First-principles data

We ran r2SCAN on NbHfSrNaO6 [P42/mmc] and found that its volume is 13 A^3/atom.

We ran HSE06 on Zn4Y6CdMg [P4/mmm] and found that its volume is 24 A^3/atom.

We ran PET-MAD-S 1.6 (machine-learned potential) on InKS [Cmcm] and found that its volume is 29 A^3/atom.

When C10H4Sb2S2 [P21/c] is calculated with HSE06+D3(BJ), the volume is 13 A^3/atom.

We ran PET-OMat-S (machine-learned potential) on Zn3Ti2Hf [P4/mmm] and found that its volume is 16 A^3/atom.

When Cd4CuPd5 [P4/mmm] (uniaxial [110] strain of +3%) is calculated with r2SCAN, the volume is 16 A^3/atom.

We ran MACE-MPA-0 (machine-learned potential) on Ir4As4Te3Se [R3] and found that its volume is 20 A^3/atom.

When ZrPt5Ag2 [I4/mmm] is calculated with PBEsol, the volume is 16 A^3/atom.

When PtCrF6 [P-1] is calculated with PBEsol, the volume is 12 A^3/atom.

We ran PET-OMAD-S (machine-learned potential) on Mg3N2 [P-3m1] and found that its volume is 12 A^3/atom.

When post-perovskite MgGeO3 is calculated with PET-OMAD-S (machine-learned potential), the volume is 9 A^3/atom. Measurements on MgGeO3 (C2/c) find a volume of 10.88 Å³/atom (293 K, diffraction).

We ran PBEsol on NiCo2FeMn [Fmm2] (biaxial ε_∥ = -1.2%, (001) plane) and found that its volume is 10 A^3/atom.

We ran LDA on In4NPSb2 [R3m] (biaxial ε_∥ = +3%, (0001) plane) and found that its volume is 28 A^3/atom.

We ran r2SCAN on Sn3AuPd5 [P63/mcm] (at 5 gigapascals) and found that its volume is 17 A^3/atom.

When ZnPbTe2 [R-3m] (at 1.5 gigapascals) is calculated with r2SCAN, the volume is 28 A^3/atom.

We ran r2SCAN on BiAu5Ba2Sb2 [P-4m2] and found that its volume is 28 A^3/atom.

When C19H14F6N2 [P-1] is calculated with HSE06+D3, the volume is 10 A^3/atom. Experimentally, C19H14F6N2 (P-1) has a volume of 10.38 Å³/atom (90 K, diffraction).

We ran BLYP on Ag3Pt [I4/mmm] and found that its volume is 18 A^3/atom.

We ran PET-OMAD-S+D3(BJ) (machine-learned potential) on CSe2 [Pbcn] and found that its volume is 25 A^3/atom.

We ran GAM on Sn4CuPd2 [R-3m] and found that its volume is 23 A^3/atom.

We ran HSE06+D3 on BF2 [P21/c] (at 0.5 GPa) and found that its volume is 13 A^3/atom. In the lab, BF2 (P21/c) at ambient pressure shows a volume of 14.07 Å³/atom (diffraction).

When Co3P2O8 [P-1] is calculated with r2SCAN, the volume is 11 A^3/atom. When Co3P2O8 (P21/c) is measured, the volume is 11.17 Å³/atom (diffraction).

When C5H4N2O3Te2 [P-1] is calculated with r2SCAN+D3(BJ), the volume is 14 A^3/atom.

We ran r2SCAN on WTiAs [P-62m] and found that its volume is 16 A^3/atom.